Computed values

lead metastannate (PbSnO3) [R-3] | HSE (remark: doubtful: it relaxed to a cell whose proportions differ from the given one's by over 8%) | V/N 18.7 Å^3/atom [measured: PbSnO3 (Fd-3m): volume = 15.39 Å³/atom (diffraction)]
Cd4Mg2Se5S [P1], lattice fixed to that of Mg2Hg4Se5S | GGA-PBEsol | average electron effective mass 0.11 m_e
AlVCo [I4mm] | MACE-MPA-0 (machine-learned potential) | lowest zone-center optical phonon frequency (negative if imaginary) 163.1 cm-1
delta-AuSn [P63/mmc] | WC | theoretical band-gap energy 0.00 eV [measured: band gap = 0 eV (B8_1, a metal, no gap)]
MgLa2CrO6 [R-3], +1.6% biaxial strain in the (0001) plane | revTPSS | V/N 12.0 Å^3/atom
Ni2Mg2Si3 [C2/m], +2% axial strain in the [100] direction | GGA-PBEsol | density of electronic states g(E) within roughly 0.2 eV on either side of the Fermi level 0.300 states/eV per atom | energy difference ΔE with respect to the unstrained lattice 2.880 meV atom⁻¹ | uniaxial stress (tension positive) 3.342 GPa
RaMgPH [P3m1] | PET-MAD-S 1.6 (machine-learned potential) | elastic stiffness constant C44 21.35 GPa | Poisson's ratio ν_H in the Hill approximation 0.308 | polycrystalline longitudinal elastic wave velocity v_l 3.679 km s⁻¹ | shear sound speed (polycrystalline) 1.936 km s⁻¹ | Θ_D (elastic) 224.8 K
IrLaGe2 [Cmcm] | HSE | formation energy from the elements -0.95 eV atom⁻¹
WTiO4 [C2/m] | PBEsol+DMFT | largest long-lived d-shell local moment in the paramagnetic state 0.044 μB | largest instantaneous d-electron local moment 1.204 μB | effective mass enhancement 1.032
AuCdF5 [P-1], -0.75% (001) biaxial strain | CAM-B3LYP | theoretical direct band gap 7.872 eV
AgFe4Hf [F-43m] | GGA-PBEsol | magnetic moment 1.08 μB/atom
SnTi2PbO6 [Fm-3m] | GGA-PBEsol | theoretical direct band gap 1.247 eV
C4Cl3CoO4Si [R3], +1.5% uniaxial strain along [11-20], other dimensions held | CHGNet 0.3.0+D3(BJ) (machine-learned potential) | energy difference ΔE with respect to the unstrained lattice 0.086 meV atom⁻¹ | uniaxial stress (tension positive) 0.143 GPa
CuF3 [C2/m], +4.5% shear strain between [010] and [001] | HSE06+D3(BJ) (remark: doubtful: the result may have an error that comes from the set-up or the analysis) | onset of the high-absorption region (α ≥ 10/μm) 4.026 eV | reflectance R at λ = 589 nm 8.716 % | real refractive index (589 nm) 1.838 | real refractive index (193 nm) 0.676 | optical constant k at λ = 193 nm 0.943
B6Bi [R-3m] | r²SCAN | m_h* (harmonic average over directions) 0.454 m_e
NiCo2Si2 [R3m] | HSE | density of electronic states g(E) within roughly 0.2 eV on either side of the Fermi level 0.336 states/eV per atom
RhIrW6 [Pm-3] | r2SCAN+SOC | density of electronic states g(E) within roughly 0.2 eV on either side of the Fermi level 0.953 states/eV per atom
GaZnCo2Pt2Hf2 [P-4m2], +0.75% axial strain in the [110] direction | MACE-MPA-0 (machine-learned potential) | V/N 15.1 Å^3/atom
MnPt3Ni4 [P4/mmm], +1% biaxial strain in the (001) plane, other dimensions held | DFT-LDA (remark: not the ground state) | energy difference ΔE with respect to the unstrained lattice 7.799 meV atom⁻¹ | mean in-plane normal stress in the tension-positive convention 4.317 GPa
Sc4CSeS2 [F222] | PET-OMAD-S (machine-learned potential) | energy per atom referenced to the I4/mmm atomic arrangement 18.55 meV atom⁻¹
InCuIrZr [F-43m] | HSE | density of electronic states g(E) within roughly 0.2 eV on either side of the Fermi level 0.563 states/eV per atom | mean carrier speed at the Fermi energy 4.683 10⁵ m/s
AgCuBa2Sb2 [P-6m2], +1% axial strain in the [11-20] direction | HSE | theoretical direct band gap 0.961 eV | energy difference ΔE with respect to the unstrained lattice 0.863 meV atom⁻¹ | uniaxial stress (tension positive) 0.866 GPa
Zr5RuN5 [C2/m] | r²SCAN | mean distance between the ruthenium site and the 6 closest atoms 2.288 Å
Zn3STe2 [C222], -0.75% (001) biaxial strain | HSE | theoretical direct band gap 1.246 eV | energy difference ΔE with respect to the unstrained lattice 1.018 meV atom⁻¹ | mean in-plane normal stress in the tension-positive convention -0.778 GPa
AlB3N2P2, two-dimensional structure | GW (G0W0@r2SCAN) | theoretical direct band gap 4.170 eV
C4Cl3CoO4Sn [R3] | LDA+U (remark: doubtful) | m_h* (harmonic average over directions) 7.779 m_e
Rh4CoSi2 [R-3m], spins 120° spiral | optB86b-vdW (remark: doubtful) | total energy relative to the calculation initialised with parallel magnetic moments -14.76 meV per Co atom
NiCo8 [I4/mmm] | EAM (force field) | lowest zone-center optical phonon frequency (negative if imaginary) 167.6 cm-1
Pb2AgLiS3 [Cm], lattice fixed to that of NaLiPb2S3 | HSE12s+SOC | theoretical band-gap energy 1.22 eV
C6H4Br2O2Se [Pc] | HSE06+D3(BJ) (remark: doubtful) | average electron effective mass 1.11 m_e
RuTiSrBaO6 [F-43m], +4.5% axial strain in the [111] direction | r²SCAN | V/N 12.7 Å^3/atom
HgGaCl4 [P-1], -1.2% uniaxial strain along [100] | HSE06+D3 | theoretical direct band gap 4.131 eV | energy difference ΔE with respect to the unstrained lattice 0.284 meV atom⁻¹ | uniaxial stress (tension positive) -0.154 GPa